Zn2SSe (R3m) by Stillinger-Weber (force field) => volume 21.4 Å^3/atom
KEuAu2Al2 (Cm) by GGA-PBE => maximum site-projected spin moment 6.772 μB
θ-Al2O3 (C2/m), (001)-oriented surface, 10.9 Å film by GGA-PBE => E_vac − E_VBM 6.79 eV
Zn2GaAl3O8 (R-3m), substitutional Li impurity at the Zn site, 1 in 4 by GGA-PBEsol => ΔE_sub 1.09 eV
YAl3N4 (Cmmm) by vdW-DF-cx => volume 10.1 Å^3/atom
hexagonal CsCdBr3 by GGA-PBEsol => volume 33.7 Å^3/atom [experiment: CsCdBr3 (P63mc): volume 34.87 Å³/atom (293 K, diffraction)]
HfZrTiSe6 (Cm) by PBE+D3(BJ) => formation energy per atom -1.25 eV/atom
TiNbCo4 (F-43m), neutral Nb-on-Ti antisite defect, 24-atom cell, from the pure elements by PET-OMat-S (machine-learned potential) => formation energy 0.51 eV
L12 AlCu3, substitutional Cd impurity at the Cu site, 1 in 24 by SevenNet-0 (machine-learned potential) => ΔE_sub 0.63 eV
Sn3SSe5 (P31m), neutral Sn monovacancy, 27-atom cell, from the pure elements by rev-vdW-DF2 (remark: doubtful: the cell, or its vacuum, may be too small for this result) => formation energy 2.67 eV
CoAgCu2 (Pmm2), neutral Co-on-Cu antisite defect (site 1 of 2), 32-atom cell by GGA-PBEsol => D(E) averaged from about 0.4 eV below to about 0.4 eV above E_F 0.866 states/eV per atom, near-E_F spin polarization -62.17 %, net spin magnetization integrated over the cell 14.34 μB, maximum site-projected spin moment 1.694 μB
NbMoS4 (Pmmn) by PBE+D3(BJ) => crystallographic density D_x 4.900 g/cm³, average nearest-neighbor distance 2.415 angstrom, unit cell dimension a 3.233 angstrom, lattice constant b 11.87 angstrom, unit-cell parameter c 5.603 angstrom, mean nearest-neighbour (NN) distance of niobium for a coordination number of 6 2.446 angstrom
Ga2PSb (P3m1), (11-20)-oriented surface, 4.1 Å film by GGA-PBE => E_vac − E_CBM 3.77 eV
TiTaCN (R3m), neutral Ti monovacancy, 28-atom cell, from the pure elements by r²SCAN => formation energy 3.83 eV
IrO2 (P42/mnm), neutral O interstitial, 24-atom cell by r²SCAN => D(E) averaged from about 0.4 eV below to about 0.4 eV above E_F 0.443 states/eV per atom
W3MoSe8 (Pmm2), neutral W monovacancy (site 3 of 3), 24-atom cell, from the pure elements by DFT-LDA (remark: doubtful: it includes the strain energy of another functional's geometry) => formation energy 5.03 eV